First-principles data

Calculations on the Lu<sub>Ta</sub> defect in wolframite-type ScTaO<sub>4</sub> in P2/c (doped with 25% lutetium) with HSE06 yield a calculated maximum gap around the Fermi energy of 3.924 eV, a calculated energy gap between occupied and unoccupied states of 1.117 eV, a net magnetic moment of the simulation cell (spin only) of 2 μB and a maximum local spin moment of 0.736 μB.
With HSE06, we obtain for Ga3Al2P4Sb in Imm2 a calculated maximum gap around the Fermi energy of 1.459 eV and a calculated energy gap between occupied and unoccupied states of 1.459 eV.
With HSE06, we obtain for monoclinic K<sub>2</sub>CaSnO<sub>4</sub> in P2/m a calculated maximum gap around the Fermi energy of 3.703 eV and a calculated energy gap between occupied and unoccupied states of 3.703 eV.
With HSE06, we obtain for the Si<sub>B</sub> defect in tetragonal GaBP<sub>2</sub> in P-4m2 (doped with 25% silicon) a calculated maximum gap around the Fermi energy of 1.290 eV and a calculated energy gap between occupied and unoccupied states of 0.000 eV.
In the lab, undoped ScNbO4 (monoclinic wolframite-type, P2/c) shows a band gap of 4.8 eV (powder, UV-vis diffuse reflectance). With M06-2X, we obtain for the Er<sub>Sc</sub> defect in wolframite-type ScNbO<sub>4</sub> (1/4 substitution) (remark: doubtful) a calculated maximum gap around the Fermi energy of 8.561 eV.
With PBEsol, we obtain for the neutral V<sub>Rb</sub> defect (site 1 of 2) in hexagonal RbTe in P-62m (36 atoms per supercell) a calculated maximum gap around the Fermi energy of 0.382 eV and a calculated energy gap between occupied and unoccupied states of 0.000 eV.
With r²SCAN+rVV10, we obtain for Br substituting for I in AuI in Fddd (1 in 16) a calculated maximum gap around the Fermi energy of 2.152 eV and a calculated energy gap between occupied and unoccupied states of 2.152 eV.
Calculations on the Sb<sub>Ge</sub> defect in tetragonal BeHgGeSe<sub>4</sub> in I-4 (1/5 substitution) with HSE06 (remark: doubtful: a hybrid seldom loses a moment, so this one has probably kept a false state from its start) yield a calculated maximum gap around the Fermi energy of 1.273 eV, a calculated energy gap between occupied and unoccupied states of 0.000 eV, a net magnetic moment of the simulation cell (spin only) of 0.000 μB and a maximum local spin moment of 0.000 μB.
Calculations on MgCd3Zn2O6 in Pm with HISS yield a calculated maximum gap around the Fermi energy of 2.442 eV and a calculated energy gap between occupied and unoccupied states of 2.442 eV.
Calculations on Zn substituting for Sn (site 1 of 2) in Au4Hf2ZrSn4 in Fmm2 (1 in 12) with HSE06 yield a calculated maximum gap around the Fermi energy of 0.202 eV.
Measurements on undoped ZrSiO4 (body-centred tetragonal, I41/amd) find a band gap of 6.5 eV (approximate). Calculations on the W<sub>Zr</sub> defect in zircon-type ZrSiO<sub>4</sub> (1/8 substitution) with BLYP yield a calculated maximum gap around the Fermi energy of 2.941 eV and a calculated energy gap between occupied and unoccupied states of 0.000 eV.
With PBEsol, we obtain for the neutral V<sub>Pb</sub> defect in monoclinic UPb<sub>2</sub>TeO<sub>8</sub> in P2<sub>1</sub>/c (24 atoms per supercell) a calculated maximum gap around the Fermi energy of 0.760 eV and a calculated energy gap between occupied and unoccupied states of 0.760 eV.
Calculations on cubic Fr<sub>2</sub>NaAsBr<sub>6</sub> in Fm-3m with HSE06 yield a calculated maximum gap around the Fermi energy of 3.298 eV and a calculated energy gap between occupied and unoccupied states of 3.298 eV.
Calculations on the Cr<sub>Bi</sub> defect in tetragonal Bi<sub>2</sub>O<sub>2</sub>Se in I4/mmm (1/10 substitution) with PBEsol yield a calculated maximum gap around the Fermi energy of 0.355 eV and a calculated energy gap between occupied and unoccupied states of 0.000 eV.
With B1WC, we obtain for Cl substituting for F in LiOsF6 in R-3 (4.17% Cl) a calculated maximum gap around the Fermi energy of 2.639 eV, a calculated energy gap between occupied and unoccupied states of 2.639 eV, a net magnetic moment of the simulation cell (spin only) of 12 μB and a maximum local spin moment of 2.267 μB.
Measurements on In0.5Ga0.5N (alloy, wurtzite, P63mc) find a band gap of 1.75 eV (film, 295 K, optical absorption). Calculations on the neutral V<sub>Ga</sub> defect (site 2 of 2) in orthorhombic ordered In<sub>0.5</sub>Ga<sub>0.5</sub>N in Amm2 (32 atoms per supercell) with HSE06 yield a calculated maximum gap around the Fermi energy of 0.804 eV, a calculated energy gap between occupied and unoccupied states of 0.804 eV, a net magnetic moment of the simulation cell (spin only) of 3 μB and a maximum local spin moment of 0.749 μB.
Calculations on the neutral V<sub>Sn</sub> defect (site 1 of 2) in trigonal TiSnS<sub>4</sub> in P3m1 (36 atoms per supercell) with HSE06+D3(BJ) (remark: doubtful: a hybrid seldom loses a moment, so this one has probably kept a false state from its start) yield a calculated maximum gap around the Fermi energy of 0.202 eV, a calculated energy gap between occupied and unoccupied states of 0.000 eV, a net magnetic moment of the simulation cell (spin only) of 0.000 μB and a maximum local spin moment of 0.001 μB.
Calculations on the Na<sub>Mg</sub> defect in monoclinic Mg<sub>2</sub>Si<sub>2</sub>PAs<sub>3</sub> in C2 (1/8 substitution) with PBEsol yield a calculated maximum gap around the Fermi energy of 0.711 eV and a calculated energy gap between occupied and unoccupied states of 0.156 eV.
Calculations on Co substituting for Fe in CsFeF4 in Pbcm (12.5% Co) with HSEsol (remark: not the ground state; doubtful) yield a calculated maximum gap around the Fermi energy of 3.288 eV.
With HSE12, we obtain for the Nb<sub>Si</sub> defect in orthorhombic ZnSiN<sub>2</sub> in Pna2<sub>1</sub> (1/8 substitution) a calculated maximum gap around the Fermi energy of 2.793 eV, a calculated energy gap between occupied and unoccupied states of 2.054 eV, a net magnetic moment of the simulation cell (spin only) of 1 μB and a maximum local spin moment of 0.511 μB.
As measured, undoped ZnSe0.5Te0.5 (alloy, F-43m) has a band gap of 2.12 eV. Calculations on the neutral Te<sub>i</sub> defect in trigonal ordered ZnSe<sub>0.5</sub>Te<sub>0.5</sub> in P3m1 (36 atoms per supercell) with r²SCAN+D4+SOC yield a calculated maximum gap around the Fermi energy of 0.906 eV and a calculated energy gap between occupied and unoccupied states of 0.906 eV.
Calculations on triclinic CsMnTe<sub>2</sub> in P-1 with PBE0 yield a calculated maximum gap around the Fermi energy of 0.726 eV, a calculated energy gap between occupied and unoccupied states of 0.677 eV and a maximum local spin moment of 4.288 μB.
With evGW0@r²SCAN, we obtain for monoclinic Ag<sub>2</sub>AuGaF<sub>6</sub> in C2/m a calculated maximum gap around the Fermi energy of 3.632 eV and a calculated energy gap between occupied and unoccupied states of 3.632 eV.
In the lab, CdI2 (phase not stated) shows a band gap of 3.1 eV (bulk). Calculations on trigonal CdI<sub>2</sub> in P-3m1 with HSE06+D3(BJ) yield a calculated maximum gap around the Fermi energy of 3.230 eV and a calculated energy gap between occupied and unoccupied states of 3.230 eV.
Calculations on orthorhombic ZnSiO<sub>3</sub> in Ibam with r2SCAN yield a calculated maximum gap around the Fermi energy of 4.039 eV and a calculated energy gap between occupied and unoccupied states of 4.039 eV.
Calculations on the F<sub>Cl</sub> defect in monoclinic Rb<sub>4</sub>AuI<sub>2</sub>Cl in P2/m (1/4 substitution) with PBEsol yield a calculated maximum gap around the Fermi energy of 3.328 eV and a calculated energy gap between occupied and unoccupied states of 3.328 eV.
With HISS, we obtain for the neutral V<sub>Zn</sub> defect (site 2 of 2) in monoclinic Cd<sub>2</sub>HgZn<sub>2</sub>S<sub>5</sub> in Cm (30 atoms per supercell) a calculated maximum gap around the Fermi energy of 2.029 eV and a calculated energy gap between occupied and unoccupied states of 0.000 eV.
With HSE06@PBE, we obtain for the neutral Hf<sub>Sn</sub> defect in orthorhombic HfSn<sub>2</sub>SiO<sub>8</sub> in Immm (24 atoms per supercell) a calculated maximum gap around the Fermi energy of 4.230 eV and a calculated energy gap between occupied and unoccupied states of 4.230 eV.
Calculations on Sb substituting for Sn in SnGe9Si2 in P-4m2 (1 in 4) with HSE06 yield a calculated maximum gap around the Fermi energy of 0.678 eV and a calculated energy gap between occupied and unoccupied states of 0.000 eV.
Calculations on monoclinic CdSn<sub>3</sub>Zn<sub>2</sub>O<sub>6</sub> in Pm with HISS yield a calculated maximum gap around the Fermi energy of 1.216 eV and a calculated energy gap between occupied and unoccupied states of 1.216 eV.
Calculations on a neutral H vacancy (site 2 of 3) in RbHSeO4 in P1 (42-atom cell) with HISS yield a calculated maximum gap around the Fermi energy of 3.421 eV, a calculated energy gap between occupied and unoccupied states of 3.346 eV, a net magnetic moment of the simulation cell (spin only) of 1 μB and a maximum local spin moment of 0.760 μB.
Measurements on undoped BiTaO4 (P-1) find a band gap of 2.77 eV (powder, UV-visible diffuse reflectance). Calculations on the Ge<sub>Ta</sub> defect (site 1 of 2) in beta-BiTaO<sub>4</sub> (1/4 substitution) with HISS yield a calculated maximum gap around the Fermi energy of 3.437 eV, a calculated energy gap between occupied and unoccupied states of 1.287 eV, a net magnetic moment of the simulation cell (spin only) of 1 μB and a maximum local spin moment of 0.314 μB.